Computed values

When Pd6CuAg3Sb2 in Cm is calculated with DFT (r2SCAN), the computed electronic band gap is 0.0 eV. We ran hybrid DFT (HSE06) on the (110) surface of Nb5Mo4Fe in P4/mmm (slab thickness = 9.0 Å) (remark: doubtful) and found that its average DOS within approximately ±0.2 eV of the Fermi level is 0.523 states/eV per atom. We ran SG4 on WGaSe4 in C2/m and found that its atomic volume is 21 Å^3/atom. We ran rev-vdW-DF2 on ZrSnPtS6 in Cm and found that its E_form is -0.9 eV per atom. When the (110) surface of In5Sn6 in C2/m (slab thickness = 10.8 Å) is calculated with HISS, the average DOS within approximately ±0.2 eV of the Fermi level is 0.352 states/eV per atom. We ran PET-OMat-S (machine-learned potential) on the (010) surface of CoPt2Cu4 in Immm (slab thickness = 9.0 Å) and found that its specific surface energy is 1.7 J/m2. We ran OFR2 on AgAl3 in Pmmn and found that its atomic volume is 16 Å^3/atom. When a neutral Sc vacancy in ScNbPt2Sn2 in Pmn21 (24-atom cell, from the pure elements) is calculated with DFT (r2SCAN), the formation energy E_f is 4.6 eV. We ran N12 on a silicon-on-carbon substitution (next to 1 Hf and 5 Ti) in Hf2Ti3C4 in C2/m (1 of 12 replaced) and found that its average DOS within approximately ±0.4 eV of the Fermi level is 0.319 states/eV per atom. When the (11-20) surface of HgPbO3 in R-3 (11.6 Å film) is calculated with MACE-MPA-0 (machine-learned potential), the specific surface energy is 0.6 J/m2. We ran DFT (r2SCAN) on a neutral Li-on-Ru antisite in LiSc2RuO6 in P21/c (40-atom cell, from the pure elements) (remark: not the ground state) and found that its formation energy E_f is 4.3 eV. When the (100) surface of ScTaO4 in Pmn21 (slab thickness = 7.8 Å) is calculated with DFT-PBEsol, the CBM depth below vacuum is 2.9 eV. When Ga substituting for Be in NaLiBe2P2 in P-3m1 (1 in 8) is calculated with DFT (r2SCAN), the substitution energy is 1.4 eV. When a cadmium-on-gallium substitution in BaSr2GaO4F in I4/mcm (1 of 4 replaced) is calculated with BEEF-vdW, the net spin magnetic moment per cell is 1.004 μ_B and the maximum local spin moment is 0.167 μ_B. When V2CrS6 in C2/m is calculated with GAM, the average DOS within approximately ±0.2 eV of the Fermi level is 0.516 states/eV per atom, the spin polarization P close to the Fermi level is 87.87 % and the maximum local spin moment is 2.809 μ_B. When a sulfur-on-boron substitution (next to 1 B and 2 C) in YB2C in Pbam (1 of 16 replaced) is calculated with r²SCAN+SOC, the average DOS within approximately ±0.4 eV of the Fermi level is 0.210 states/eV per atom. We ran DFT (r2SCAN) on the (010) surface of La2NiPtO6 in P21/c (slab thickness = 8.5 Å) and found that its computed electronic band gap is 0.0 eV. We ran DFT-PBEsol on Cd3Zn2S5 in Cm and found that its hole effective mass (harmonic mean over directions) is 0.330 m0. We ran DFT-PBEsol on a copper-on-platinum substitution in TaMoRu3Pt3 in P-6m2 (1 of 9 replaced) and found that its substitution energy is 1.0 eV. When A-La2O3 is calculated with DFT (LDA) (remark: doubtful), the hole effective mass (harmonic mean over directions) is 1.538 m0. When Pd4Te in Fdd2 is calculated with DFT (r2SCAN), the atomic volume is 17 Å^3/atom. We ran hybrid DFT (HSE06) on the (010) surface of Ti3Ir2NiInAl2 in Amm2 (12.5 Å film) (remark: doubtful: it includes the strain energy of another functional's geometry) and found that its specific surface energy is 2.9 J/m2. We ran DFT (r2SCAN) on an antimony-on-germanium substitution (next to 4 Si) in SiGe in P-4m2 (1 of 32 replaced) (remark: doubtful) and found that its substitution energy is 1.0 eV. When the (110) surface of MgPdAuZn in F-43m (slab thickness = 6.6 Å) is calculated with DFT (LDA) (remark: doubtful: it includes the strain energy of another functional's geometry), the specific surface energy is 1.2 J/m2. When a neutral missing tellurium atom (site 2 of 2) in WMoS2Te2 in P-3m1 (48-atom supercell, referenced to the pure elements) is calculated with MS1 (remark: doubtful: it includes the strain energy of another functional's geometry), the formation energy E_f is 1.8 eV. When the (100) surface of Ti4NbN4 in I4/m (slab thickness = 10.0 Å) is calculated with DFT-PBEsol, the average DOS within approximately ±0.2 eV of the Fermi level is 0.584 states/eV per atom. When ZrWN2 in P-6 is calculated with DFT (LDA), the average DOS within approximately ±0.4 eV of the Fermi level is 0.174 states/eV per atom. When Bi2S3 in P31c is calculated with DFT-PBEsol, the me* is 0.22 m0. When Bi2S3 (Pnma) is measured, the electron mass is 0.76 m_e (polycrystal, 3.4e+19 carriers per cm³, 295 K). When the (101) surface of TaNb2Ge2 in P4/mbm (slab thickness = 9.4 Å) is calculated with BEEF-vdW, the average DOS within approximately ±0.2 eV of the Fermi level is 0.613 states/eV per atom. We ran MS0 on neutral interstitial palladium in PdNiCuIn2 in P3m1 (30-atom supercell, referenced to the pure elements) (remark: doubtful: it includes the strain energy of another functional's geometry) and found that its formation energy E_f is -1.7 eV. When the (101) surface of MgZrN2 in I41/amd (slab thickness = 8.0 Å) is calculated with DFT-PBEsol, the ionization potential is 4.4 eV. When an antimony-on-germanium substitution in KGeH3 in Pm (1 of 6 replaced) is calculated with r²SCAN+D3(BJ) (remark: doubtful: it includes the strain energy of another functional's geometry), the substitution energy is 1.8 eV.